{"formula": "AsGaSe2Te", "sg": "R3m", "xc": "PBE+D3(BJ)", "cell length a [angstrom]": 3.857, "lattice parameter c [angstrom]": 27.42, "mass per unit volume [g/cm³]": 6.067, "nearest-neighbor distance averaged over all atoms [angstrom]": 2.684}
{"formula": "ZrPtSi", "sg": "F-43m", "xc": "optB88-vdW", "remark": "without LO-TO splitting", "maximum zone-center phonon frequency (no LO-TO splitting) [cm-1]": 253}
{"formula": "SnGe", "sg": "F-43m", "xc": "GFN1-xTB (tight binding)", "atomic volume [Å³ per atom]": 28.3}
{"formula": "cubic CaTiO3", "sg": "Pm-3m", "xc": "DFT (PBE)", "electron effective mass m* [m_0]": 0.55}
{"formula": "rocksalt strontium sulphide", "sg": "Fm-3m, cubic", "xc": "DFT-LDA", "Voigt–Reuss–Hill shear modulus [GPa]": 37.99, "isotropic Young's modulus in the Voigt–Reuss–Hill (VRH) scheme [GPa]": 94.04, "stiffness matrix element C11 [GPa]": 139.8, "stiffness matrix element C12 [GPa]": 19.77, "stiffness matrix element C44 [GPa]": 27.73}
{"formula": "LaYAl2O6", "sg": "Imm2", "xc": "r2SCAN meta-GGA", "theoretical minimum vertical band gap [eV]": 4.728}
{"formula": "CsCl-type cesium bromide", "sg": "Pm-3m, cubic", "xc": "DFT-LDA", "theoretical minimum vertical band gap [eV]": 4.034, "experiment": "band gap = 7.3 eV"}
{"formula": "Al4Te2SeS", "sg": "Pm, monoclinic", "case": "biaxial ε∥ = -0.5%, (100) plane", "xc": "DFT (PBE)", "atomic volume [Å³ per atom]": 29.0}
{"formula": "NaLiNb2S6", "sg": "R3", "xc": "DFT (PBEsol)", "atomic volume [Å³ per atom]": 20.1}
{"formula": "FeMnNa14O9", "sg": "P3, trigonal", "xc": "PBE+U", "cell length a [angstrom]": 6.769, "lattice parameter c [angstrom]": 9.458}
{"formula": "WReS3Se", "case": "sheet, -3% uniaxial strain in its plane, at right angles to a shortest lattice vector", "xc": "rev-vdW-DF2", "remark": "doubtful", "electron work function [eV]": 4.31}
{"formula": "AlGa2P2As", "sg": "P3m1, trigonal", "case": "P = 6 GPa", "xc": "DFT (PBEsol)", "softest optical mode frequency at q = 0 (negative if unstable) [cm-1]": 58.74, "mean clamped-ion dielectric constant": 10.06}
{"formula": "Zn2SeTe", "sg": "P-4m2, tetragonal", "xc": "GW (G0W0@PBE)", "theoretical minimum vertical band gap [eV]": 1.611, "experiment": "ZnSe0.5Te0.5 (alloy, F-43m): band gap = 2.12 eV"}
{"formula": "ZnPbK2As2", "sg": "P-6m2, hexagonal", "case": "in the K2HgZnAs2 lattice", "xc": "DFT (PBEsol)", "remark": "doubtful", "DOS within ~0.2 eV of EF [states/eV per atom]": 0.294}
{"formula": "zinc pyrovanadate", "sg": "C2/m, monoclinic", "case": "in the Zn2P2O7 lattice", "xc": "HSE03", "theoretical band-gap energy [eV]": 3.29}
{"formula": "B1 chromium mononitride", "xc": "r2SCAN meta-GGA", "remark": "not the ground state", "net magnetic moment μ [μB/atom]": 1.46}
{"formula": "Sn2Cu2AuNi3", "sg": "Pm, monoclinic", "xc": "DFT (PBEsol)", "cell length a [angstrom]": 5.355, "cell parameter along the b axis [angstrom]": 4.314, "lattice parameter c [angstrom]": 5.386, "mass per unit volume [g/cm³]": 11.05, "nearest-neighbor distance averaged over all atoms [angstrom]": 2.573, "β angle of the conventional unit cell [°]": 117.1}
{"formula": "orthorhombic La-123", "case": "P = 2.5 GPa", "xc": "DFT (PBEsol)", "remark": "doubtful", "DOS within ~0.4 eV of EF [states/eV per atom]": 0.345}
{"formula": "tetragonal cesium superoxide", "xc": "r2SCAN meta-GGA", "softest optical mode frequency at q = 0 (negative if unstable) [cm-1]": 134.0}
{"formula": "ZrHfS4", "sg": "P-3m1, trigonal", "case": "-2.4% uniaxial strain parallel to [1-100]", "xc": "PBE+D3(BJ)", "electron effective mass m* [m_0]": 0.49}
{"formula": "SnZn6O8", "sg": "Fm-3m, cubic", "xc": "r2SCAN meta-GGA", "softest optical mode frequency at q = 0 (negative if unstable) [cm-1]": 61.39}
{"formula": "Co3La2", "sg": "Cmce, orthorhombic", "xc": "DFT (PBE)", "DOS within ~0.2 eV of EF [states/eV per atom]": 0.948, "spin polarization P close to the Fermi level [%]": -25.23, "largest on-site spin moment [μB]": 0.899, "experiment": "ordered moment = 0.35 μB (powder, for Co, neutron diffraction)"}
{"formula": "Ga2AlBAs4", "sg": "Pm", "case": "+0.75% uniaxial strain along [100]", "xc": "DFT (PBE)", "cell length a [angstrom]": 5.608, "cell parameter along the b axis [angstrom]": 3.872, "lattice parameter c [angstrom]": 7.796, "mass per unit volume [g/cm³]": 4.679, "nearest-neighbor distance averaged over all atoms [angstrom]": 2.301, "distance from aluminum to the closest atom in its first coordination shell [angstrom]": 2.443}
{"formula": "aluminum nitride", "case": "free-standing 2D crystal", "xc": "HSE06 hybrid DFT", "theoretical band-gap energy [eV]": 4.01}
{"formula": "MnAu", "sg": "Pm-3m", "case": "+1% uniaxial strain along [001], other dimensions held", "xc": "DFT (PBE)", "DOS within ~0.4 eV of EF [states/eV per atom]": 0.583, "largest on-site spin moment [μB]": 3.946, "strain energy Es [meV/atom]": 0.641, "uniaxial stress (+ tensile, − compressive) [GPa]": 1.170, "experiment": "unstrained MnAu (CsCl type, tetragonally distorted at room temperature, P4/mmm): ordered moment = 4.6 μB (for Mn, extrapolated to 0 K)"}
{"formula": "PtVSe4", "sg": "P2/m, monoclinic", "xc": "PBE+D3(BJ)", "DOS within ~0.2 eV of EF [states/eV per atom]": 0.500, "spin polarization P close to the Fermi level [%]": 59.70, "largest on-site spin moment [μB]": 1.339}
{"formula": "CuH2", "sg": "P4_2/mnm, tetragonal", "xc": "DFT-LDA", "incompressibility [GPa]": 85}
{"formula": "rutile vanadium dioxide", "sg": "P4_2/mnm, tetragonal", "case": "-3.6% uniaxial strain parallel to [001]", "xc": "DFT (PBEsol)", "DOS within ~0.2 eV of EF [states/eV per atom]": 0.568, "spin polarization P close to the Fermi level [%]": 62.11, "largest on-site spin moment [μB]": 0.801, "strain energy Es [meV/atom]": 14.33, "uniaxial stress (+ tensile, − compressive) [GPa]": -12.17}
{"formula": "Pt2Pd2GeSi3", "sg": "Pm", "xc": "LAK", "DOS within ~0.2 eV of EF [states/eV per atom]": 0.225}
{"formula": "CuPt-type GaInP2", "case": "P = 1.5 GPa", "xc": "HSE06@PBE", "theoretical band-gap energy [eV]": 1.56, "experiment": "GaInP2 (CuPt-ordered, R3m) at ambient pressure: band gap = 1.8 eV (298 K, approximate, spontaneously ordered sample)"}
{"formula": "Fe4ErC", "sg": "P6/mmm, hexagonal", "xc": "DFT (PBE)", "atomic volume [Å³ per atom]": 12.4}
{"formula": "δ-MoN", "sg": "P63mc", "xc": "DFT (PBE)", "cell length a [angstrom]": 5.747, "lattice parameter c [angstrom]": 5.654, "mass per unit volume [g/cm³]": 9.033, "nearest-neighbor distance averaged over all atoms [angstrom]": 2.146, "distance from nitrogen to the closest atom in its first coordination shell [angstrom]": 2.131, "longest N bond length in the first coordination shell [angstrom]": 2.226, "experiment": "a = 5.725, c = 5.608 Å (hexagonal, superstructure cell with doubled axes); MoN (hexagonal): density = 9.18 g/cm³ (theoretical density)"}